Computed values

Crystal  Symmetry  Theory  Shear modulus [GPa]  E-modulus [GPa]  Poisson's ratio σ  Crystallographic density Dx [g cm⁻³]  Bulk modulus −V(∂P/∂V) [GPa]  Universal anisotropic index  observed
La₆InTe₅  C2/m, No. 12  r2SCAN+rVV10  28.5  73.2  0.28  6.42  56.2  3.0  -
Y₃Zn₄Sn₂  C2/m, No. 12  r2SCAN  47.5  117  0.23  6.42  69.2  0.60  -
Pd₂Au₂Zn  I4/mmm, No. 139  r2SCAN  41.5  115  0.38  14.4  161  1.4  -
HfPSe  Immm, No. 71  r2SCAN  79.8  195  0.22  8.45  115  0.30  -
MnSc2ZrS6  R3  r2SCAN  35.5  93.2  0.31  3.39  82.9  0.06  -
IrCu₂Al₄  Cmmm, No. 65  r2SCAN  94.6  234  0.24  7.07  149  0.19  -
CuAu5Zn4  P4/mmm  r2SCAN  19.8  56.8  0.43  14.1  140  29  -
Sc₅PdAg₄  P4/mmm, No. 123  r2SCAN  34.9  93.1  0.34  6.50  94.5  0.38  -
TiNi₅Zn₄  P4/mmm, No. 123  r2SCAN  60.0  161  0.34  8.42  169  3.7  -
calcium thioaluminate  Cccm, No. 66  r2SCAN  26.3  65.9  0.25  2.40  42.3  1.1  -
NaAgF₆  R-3, No. 148  r2SCAN  9.7  24.8  0.28  3.67  18.6  4.3  -
C₁₅H₂₄Cl₂FeN₂₄O₈  R3, No. 146  r2SCAN+rVV10  4.0  11.2  0.38  1.87  15.1  1.3  -
LaSc3Al8  P3m1  r2SCAN  61.7  149  0.21  3.53  84.1  0.10  -
Ba₂Ge  Pnma, No. 62  r2SCAN  12.5  31.8  0.28  4.92  23.5  0.32  -
beta-hafnium nitride bromide  -  r2SCAN+rVV10  27.1  70.4  0.30  8.23  43.0  5.3  -
Mn₅B₃  I4/mcm, No. 140  r2SCAN  167  389  0.16  7.00  192  0.25  -
MgS  P63mc  r2SCAN  21.2  56.9  0.34  2.06  59.9  0.14  MgS (Fm-3m): density 2.68 g/cm³ (pycnometry), bulk modulus 78.9 GPa (powder, high-pressure equation of state)
Hf2NiPdCu2In2  P-4m2  r2SCAN  52.0  140  0.34  11.3  148  1.9  -
SrNiPdAs₂  I4/mmm, No. 139  r2SCAN  45.2  118  0.30  7.28  99.8  0.19  -
MnSbSe₂Br  Pnma, No. 62  r2SCAN+rVV10  22.0  55.3  0.26  5.48  36.6  0.28  -
CaYO₂(O₂)  Cm, No. 8  r2SCAN  24.3  66.6  0.37  3.84  80.4  6.6  -
Y₆ScIn₅  Immm, No. 71  r2SCAN  27.5  71.5  0.30  5.92  59.5  3.1  -
beta-tridymite silicon(IV) oxide  P6₃/mmc, No. 194  r2SCAN  57.5  154  0.34  1.97  158  0.23  density 2.2 g/cm³ (high tridymite, high-temperature form); SiO2 (amorphous): shear modulus 30 GPa, Poisson's ratio 0.17 (glass); SiO2 (amorphous, fused silica): bulk modulus 36.6 GPa; SiO2 (amorphous, vitreous): Young's modulus 73 GPa (298 K)
FrGdO₂  P6₃/mmc, No. 194  r2SCAN  39.2  101  0.29  8.62  80.0  1.9  -